DFT results

Formula & Symmetry & Case & experiment & Method & Remark & Result \\
\hline
Cs$_{2}$SiS$_{3}$(11$\bar{1}$) & C2/m & - & - & r2SCAN & - & VBM depth below vacuum 4.2 eV \\
magnesium zirconium trioxide & R3c & - & - & HSE06 & - & theoretical band gap 6.5 eV \\
Pd$_{3}$Se$_{8}$ (palladium selenide) & R$\bar{3}$ & - & - & r2SCAN & - & rigidity modulus 12 GPa; modulus of elasticity in tension 35 GPa \\
CrAlB (chromium aluminum boride) & Cmcm & - & - & r2SCAN+DMFT at 600 K with a fixed double counting, paramagnetic & - & E$_{g}$ (DMFT, paramagnetic) 0.0 eV; mass renormalisation factor within DMFT 1.22 \\
TiTaN (titanium tantalum nitride) & P3m1 & double counting: fixed, bands: r2scan, kelvin: 600 & - & r2SCAN+DMFT at 600 K with a fixed double counting & - & percentage of magnetic-ion-derived states at the poorer edge of the DMFT gap E$_{g}$, reported as 0 if E$_{g}$ is zero or set by a wide band 0.00 % \\
Mg$_{6}$TiO$_{8}$ (magnesium titanium oxide) & Fm$\bar{3}$m & - & - & r2SCAN & - & bulk modulus B$_{0}$ 148 GPa \\
Bi$_{2}$Sn$_{2}$Te$_{2}$S$_{3}$ & P$\bar{3}$m1 & - & - & AFQMC on cohesion (against r2SCAN+rVV10) & - & AFQMC correction to the cohesive energy -0.01 eV atom⁻¹ \\
CaCoGe2O6 & C2/c & - & - & PBEsol+DMFT at 600 K, paramagnetic & - & highest DMFT-calculated instantaneous local moment along the quantization axis 2.90 μ_B; DMFT long-time local moment along one axis in the paramagnetic state, maximum over sites 2.88 μ_B; E$_{g}$ (DMFT, paramagnetic) 2.58 eV \\
CaCu2V2O8 & P-1 & - & - & r2SCAN+U & - & rigidity modulus 34 GPa; modulus of elasticity in tension 88 GPa \\
NbV$_{2}$O$_{6}$ (niobium vanadium oxide) & P4$_{2}$/mnm & - & - & HSE06 & - & theoretical E$_{g}$ (direct) 0.95 eV \\
Ca$_{6}$VO$_{8}$ (calcium vanadium oxide) & Fm$\bar{3}$m & - & - & HSE06 & - & theoretical band gap 3.0 eV \\
InPO$_{4}$·H$_{2}$O & P$\bar{1}$ & - & - & r2SCAN+rVV10 & - & magnetic moment per atom 0.0 μB/atom \\
Na2GaH5 & I41/amd & - & - & r2SCAN+rVV10 & - & magnetic moment per atom 0.0 μB/atom \\
intermetallic LaNiRhIn & Pmma & - & - & r2SCAN+rVV10 & - & E$_{f}$ -0.6 eV atom⁻¹ \\
KTlSiSe3 & C2/m & (11-1) surface & - & r2SCAN & - & surface energy per unit area 0.1 J/m^2 \\
Al8DyFe4 & I4/mmm & - & - & r2SCAN & 4f moments left out & magnetic moment per atom 0.5 μB/atom \\
dicesium disulfide & Immm & - & volume 43.97 Å³/atom (diffraction) & r2SCAN & - & average volume per atom 43 Å3/atom \\
Ag$_{3}$FeV$_{2}$O$_{8}$ (silver iron vanadium oxide) & C2/c & - & - & PBEsol+DMFT at 600 K & - & percentage of magnetic-ion-derived states at the poorer edge of the DMFT gap E$_{g}$, reported as 0 if E$_{g}$ is zero or set by a wide band 1 % \\
discandium carbide & P$\bar{3}$m1 & - & - & r2SCAN & - & theoretical band gap 0.0 eV \\
Mn$_{3}$GaC (manganese gallium carbide) & Pm$\bar{3}$m & - & - & PBEsol+DMFT at 600 K with a fixed double counting & - & percentage of magnetic-ion-derived states at the poorer edge of the DMFT gap E$_{g}$, reported as 0 if E$_{g}$ is zero or set by a wide band 0.00 %; DMFT lasting moment m averaged over the Mn sites 2.51 μ_B \\
Ba$_{2}$HfO$_{4}$ (barium hafnium oxide) & I4/mmm & (001) slab & - & r2SCAN & - & surface energy per unit area 0.6 J/m^2 \\
Er$_{3}$Fe$_{2}$Si$_{3}$ (erbium iron silicide) & Cmcm & - & - & PBEsol & - & rigidity modulus 75 GPa; modulus of elasticity in tension 186 GPa \\
LiAlSe2 & I-42d & - & - & r2SCAN & - & average volume per atom 23 Å3/atom \\
MgZn$_{3}$Se$_{4}$ (magnesium zinc selenide) & I$\bar{4}$2m & - & - & r2SCAN & - & average volume per atom 24 Å3/atom \\
HfCoSi$_{3}$ (hafnium cobalt silicide) & Cmmm & temperature: 300 & - & Boltzmann equation in r2SCAN & - & mean relative phonon linewidth at 300 K (BTE, r2SCAN) 0.80 %; wave-like tunneling fraction of the lattice thermal conductivity at 300 K from the Boltzmann transport equation with r2SCAN 1.00 % \\
perovskite lutetium chromite & - & - & - & r2SCAN & - & average volume per atom 11 Å3/atom \\
CaLu2O4 & Pnma & - & density 8.09 g/cm³ (CaFe2O4 type, single crystal, X-ray diffraction) & r2SCAN & - & ρ 8.20 g/cm³; signed distance to the hull of all other phases (positive above) 32 meV per atom; cohesive energy (E$_{coh}$) 6.80 eV atom⁻¹ \\
RuB & P-6m2 & - & - & r2SCAN & - & ρ 9.23 g/cm³; signed distance to the hull of all other phases (positive above) -58 meV per atom; cohesive energy (E$_{coh}$) 6.58 eV atom⁻¹; Fermi-level density of states 0.25 per eV per atom \\
Cs$_{3}$OBr & P6$_{3}$/mmc & - & - & r2SCAN+rVV10 & - & ρ 4.57 g/cm³; signed distance to the hull of all other phases (positive above) -33 meV per atom; cohesive energy (E$_{coh}$) 2.91 eV atom⁻¹ \\
intermetallic Fe$_{3}$Co & P4/mmm & - & Fe3Co (phase not stated): saturation magnetisation 2.504 T (298 K) & r2SCAN & - & max. atomic moment 2.87 μ_B; magnetisation μ$_{0M}$ 2.48 T; absolute spin polarisation at the Fermi level 18 %; lowest energy among non-FM spin configurations, referenced to FM 220 meV per magnetic atom \\
Nd3Bi7 & Immm & (001) surface & - & r2SCAN+rVV10 & - & surface energy per unit area 0.7 J/m^2 \\
Ca$_{3}$GaAs$_{3}$ (calcium gallium arsenide) & Pnma & - & - & r2SCAN+rVV10 & - & bulk modulus B$_{0}$ 52 GPa \\